First-principles data

δ-Sb$_{2}$Te, under uniaxial strain of +0.8% in the [1-100] direction by r2SCAN+D3(BJ) (remark: without LO-TO splitting) → highest zone-center phonon 175 cm-1 [expt.: Sb2Te (P-3m1): highest zone-centre phonon = 162 cm⁻¹ (film, Raman at room temperature)]
TaZr$_{2}$CN$_{2}$ (space group I4mm) by PET-OMAD-S (machine-learned potential) (remark: without LO-TO splitting) → highest zone-center phonon 626 cm-1
BaCaZnBi$_{2}$ (space group Cmc2$_{1}$) by PET-OMAD-S+D3(BJ) (machine-learned potential) (remark: without LO-TO splitting) → highest zone-center phonon 230 cm-1
Pb5Sn3 (space group R3m) by DFT (r2SCAN) (remark: without LO-TO splitting) → highest zone-center phonon 147 cm-1
Ga$_{3}$BN$_{2}$P$_{2}$ (space group P-4m2) by MACE-MPA-0 (machine-learned potential) (remark: without LO-TO splitting) → highest zone-center phonon 464 cm-1
CdGeP$_{2}$ (space group P-4m2) by DFT-PBEsol (remark: without LO-TO splitting) → highest zone-center phonon 360 cm-1
SrIn$_{4}$AgPd$_{2}$ (space group Immm) by PET-OMat-S (machine-learned potential) (remark: without LO-TO splitting) → highest zone-center phonon 161 cm-1
CsHf$_{2}$N$_{3}$ (space group P-3m1) by DFT-PBEsol (remark: without LO-TO splitting) → highest zone-center phonon 618 cm-1
EuGe$_{2}$ (space group I4/mmm) by PET-OMat-S (machine-learned potential) (remark: without LO-TO splitting) → highest zone-center phonon 243 cm-1
zinc-blende Si$_{0.5}$Ge$_{0.5}$, under +2.4% shear between [001] and [110] by PET-MAD-S 1.6 (machine-learned potential) (remark: without LO-TO splitting) → highest zone-center phonon 416 cm-1 [expt.: Si0.5Ge0.5 (diamond-type random alloy, Fd-3m): highest zone-centre phonon = 490 cm⁻¹ (film, 300 K, Raman scattering)]
LaRhZnGe$_{2}$ (space group I-4m2) by SevenNet-l3i5 (machine-learned potential) (remark: without LO-TO splitting) → highest zone-center phonon 214 cm-1
CuFe (space group Cmmm) by DFT-PBEsol (remark: without LO-TO splitting) → highest zone-center phonon 287 cm-1
TaSnSe2 (space group P-6m2), -0.75% uniaxial strain along [1-100] by rev-vdW-DF2 (remark: without LO-TO splitting) → highest zone-center phonon 276 cm-1
ScNi4Cu (space group F-43m), at 2 GPa by hybrid DFT (HSE06) (remark: without LO-TO splitting) → highest zone-center phonon 398 cm-1
Ca2Co3Ag (space group R-3m) by DFT (r2SCAN) (remark: without LO-TO splitting) → highest zone-center phonon 231 cm-1
Al2TaC3 (space group P-3m1), -2% biaxial strain in the (10-10) plane by hybrid DFT (HSE06) (remark: without LO-TO splitting) → highest zone-center phonon 728 cm-1
Sc$_{2}$YAl$_{2}$N$_{5}$ (space group R3m), under biaxial strain of +3% in the (0001) plane, other dimensions fixed by DFT-PBEsol (remark: without LO-TO splitting) → highest zone-center phonon 652 cm-1
ordered Ga$_{0.5}$Al$_{0.5}$Te (space group P-6m2) by PET-OMAD-S+D3(BJ) (machine-learned potential) (remark: without LO-TO splitting) → highest zone-center phonon 438 cm-1
ordered Mg$_{0.75}$Cd$_{0.25}$O (space group P3m1) by DFT-PBEsol (remark: without LO-TO splitting) → highest zone-center phonon 640 cm-1
CdY$_{2}$SiO$_{6}$ (space group R-3), same cell size and shape as CdLa$_{2}$SiO$_{6}$ by SevenNet-l3i5 (machine-learned potential) (remark: without LO-TO splitting) → highest zone-center phonon 653 cm-1
ordered In$_{0.5}$Ga$_{0.5}$As (space group R3m) by DFT-PBEsol (remark: without LO-TO splitting) → highest zone-center phonon 254 cm-1
Rb$_{2}$Na$_{2}$ZrS$_{3}$Se (space group P1) by DFT-PBEsol (remark: without LO-TO splitting) → highest zone-center phonon 385 cm-1
SnGe3O4 (space group Pm) by r2SCAN+rVV10 (remark: without LO-TO splitting) → highest zone-center phonon 678 cm-1
Na2MgSiSe4 (space group I-42m) by MACE-MPA-0 (machine-learned potential) (remark: without LO-TO splitting) → highest zone-center phonon 394 cm-1